First-principles data

Formula & Symmetry & Theory & Remark & Result & experimental value \\
\hline
triclinic Co$_2$SrRbBr$_8$ & P-1 & r²SCAN+U+rVV10 & - & net spin moment 0.00 μ_B/atom & - \\
CaAu4Ge & Pmma & r²SCAN & - & calculated E$_{gap}$ 0.00 eV & - \\
monoclinic RuLa$_2$CaO$_6$ & P2$_1$/c & r²SCAN shifted to the HSE06 gap & - & n(589 nm) at 16° from the a axis 2.77; refractive index for 589 nm light polarised parallel to the b-axis 3.38; index of refraction at 589 nm for light polarized 18° from the c-axis 3.41 & - \\
CrNi2Ir & P4/mmm & r²SCAN & - & interband ε$_2$ at 0.5 eV 81; interband ε$_2$ at 0.75 eV 64; interband ε$_2$ at 1 eV 45; interband ε$_2$ at 1.25 eV 40; interband ε$_2$ at 1.5 eV 39; interband ε$_2$ at 2 eV 43 & - \\
CaMg2Zn2Sn2 & R-3m & r²SCAN & - & interband ε$_2$ at 0.5 eV 1.7; interband ε$_2$ at 0.75 eV 9.1; interband ε$_2$ at 1 eV 31; interband ε$_2$ at 1.25 eV 32; interband ε$_2$ at 1.5 eV 34; interband ε$_2$ at 2 eV 33 & - \\
monoclinic InZr$_3$S & C2/m & r²SCAN & - & ratio of absorption cross-section to particle volume for a small sphere suspended in water at wavelengths of 400 to 700 nm 15 μm²/μm³; ratio of absorption cross-section to particle volume for a small sphere suspended in water at wavelengths of 700 to 1350 nm 5.7 μm²/μm³ & - \\
Heusler SnPd$_2$Sc & - & r²SCAN & - & atomic volume 17.5 Å3/atom & volume = 17.19 Å³/atom (diffraction) \\
orthorhombic PdBa$_3$Sb$_2$ & Pnma & r²SCAN+rVV10 & - & ΔE$_f$ -1.17 eV per atom & - \\
TiFe2Ni9 & P4/mmm & r²SCAN & - & Fermi-level density of states 0.61 per eV per atom & - \\
orthorhombic Al$_2$Ac$_2$Ge & Cmcm & r²SCAN & - & Ac 6d electron count per atom (filled states) 2.2; centroid of the occupied Ac 6d PDOS (E$_F$ = 0) -1.96 eV; Ac 5f electron count per atom (filled states) 0.3; centroid of the occupied Ac 5f PDOS (E$_F$ = 0) -2.56 eV; Al 3p electron count per atom (filled states) 2.1; centroid of the occupied Al 3p PDOS (E$_F$ = 0) -2.47 eV & - \\
Pd6Ag2BP & R-3 & r²SCAN & - & ΔE$_f$ -0.26 eV per atom & - \\
cubic Ir$_7$Ho$_4$Ge$_6$ & Im-3m & r²SCAN & - & lightness in the CIE L*a*b* color space 76; CIELAB a* (+ red, − green) -4; b* value 0.00; chroma C* 4 & - \\
rhombohedral Pt$_7$Ba$_3$B$_2$ & R-3m & r²SCAN & - & width of the energy range where the principal components of Re ε differ in sign 0.00 eV; average interband ε₂ between 800 and 2500 nm 36 & - \\
cubic VMgTl$_2$F$_6$ & Fm-3m & r²SCAN+U & - & mean Bader atomic volume of thallium 24.0 Å³; mean Bader atomic volume of magnesium 4.6 Å³; mean Bader atomic volume of vanadium 10.2 Å³; mean Bader atomic volume of fluorine 13.1 Å³ & - \\
tetragonal Pt$_2$Mg$_2$Ca & I4/mmm & r²SCAN & - & Fermi-level density of states 0.34 per eV per atom & - \\
orthorhombic Sn$_2$Al$_2$GaRhSc$_3$ & Amm2 & r²SCAN & - & stiffness matrix element C$_{44}$ 49.2 GPa; stiffness matrix element C$_{55}$ 76.5 GPa; stiffness matrix element C$_{66}$ 76.3 GPa & - \\
tetragonal AlFeTa$_4$ & P4/mcc & r²SCAN & - & Ta 5d electron count per atom (filled states) 4.0; centroid of the occupied Ta 5d PDOS (E$_F$ = 0) -1.99 eV; Fe 3d electron count per atom (filled states) 6.7; centroid of the occupied Fe 3d PDOS (E$_F$ = 0) -2.53 eV; Al 3p electron count per atom (filled states) 2.5; centroid of the occupied Al 3p PDOS (E$_F$ = 0) -3.03 eV & - \\
hexagonal Bi$_3$Sn$_3$Zr$_{10}$ & P-62m & r²SCAN & - & calculated electronic band gap E$_g$ with SOC included 0.00 eV & - \\
trigonal NpRhCdO$_6$ & P-31c & r²SCAN & - & Np 5f electron count per atom (filled states) 3.6; occupied Np 5f band center relative to the valence band maximum -1.96 eV; O 2p electron count per atom (filled states) 4.7; occupied O 2p band center relative to the valence band maximum -3.45 eV & - \\
tetragonal TaTi$_2$Ge & P4/mmm & r²SCAN & - & Fermi-level density of states 0.77 per eV per atom & - \\
monoclinic AlZn$_6$Cu$_2$ & C2/m & r²SCAN & - & width of the energy range where the principal components of Re ε differ in sign 0.00 eV; average interband ε₂ between 800 and 2500 nm 54 & - \\
orthorhombic ZnPdHf$_4$ & Cmmm & r²SCAN & - & interband ε$_2$ at 3 eV 18; interband ε$_2$ at 5 eV 8.8 & - \\
orthorhombic C$_4$H$_6$ClN$_3$O$_5$ & Pca2$_1$ & r²SCAN+SOC & - & energy separation of the spin-split valence bands 0.00 meV; SOC-induced conduction-band spin splitting 0.00 meV & - \\
hexagonal Nb$_3$Se$_3$S & P6$_3$/m & r²SCAN & - & mean Bader charge on niobium atoms 1.28 e; mean Bader charge on selenium atoms -0.85 e; mean Bader charge on sulfur atoms -1.27 e & - \\
monoclinic CrF$_3$·2H$_2$O & P2$_1$/c & r²SCAN+U+rVV10 & - & calculated direct band gap 3.76 eV & - \\
tetragonal ordered BaIn$_{2.5}$Ga$_{1.5}$ & P-4m2 & r²SCAN & - & intensity reflection coefficient at 450 nm 64 %; intensity reflection coefficient at 550 nm 59 %; intensity reflection coefficient at 633 nm 58 %; intensity reflection coefficient at 650 nm 59 % & - \\
HoAl$_{3}$Cl$_{12}$ & P3$_{1}$12 & HSE & 4f levels left out & calculated direct band gap 5.76 eV & - \\
monoclinic InKGe$_2$O$_6$ & C2/c & r²SCAN & - & electron effective mass at 14° from the normal to the bc plane 0.34 m_e; electron m* (∥ b) 0.35 m_e; electron effective mass in a direction tilted 14 degrees from the c axis 0.37 m_e & - \\
monoclinic InAu$_6$Ag$_2$ & C2/m & r²SCAN & - & interband ε$_2$ at 0.5 eV 118; interband ε$_2$ at 0.75 eV 43; interband ε$_2$ at 1 eV 20; interband ε$_2$ at 1.25 eV 10; interband ε$_2$ at 1.5 eV 6.1; interband ε$_2$ at 2 eV 4.0 & - \\
GdCo9Si4 & I4/mcm & r²SCAN & - & mean Bader atomic volume of gadolinium 16.0 Å³; mean Bader atomic volume of cobalt 11.6 Å³; mean Bader atomic volume of silicon 12.2 Å³ & - \\
hexagonal NiBaNaH$_3$ & P6$_3$/mmc & r²SCAN shifted to the HSE06 gap & - & calculated energy difference ΔE (absorption onset minus band gap) 0.45 eV; absorption threshold for vertical transitions at α = 10 μm⁻¹ 2.65 eV; direct absorption coefficient at 589 nm 0.00 per μm; theoretical maximum power conversion efficiency of a 0.5 μm thick solar cell from direct absorption 10.1 % & - \\
Co6NiPt5 & Immm & r²SCAN & - & net spin moment 1.24 μ_B/atom & - \\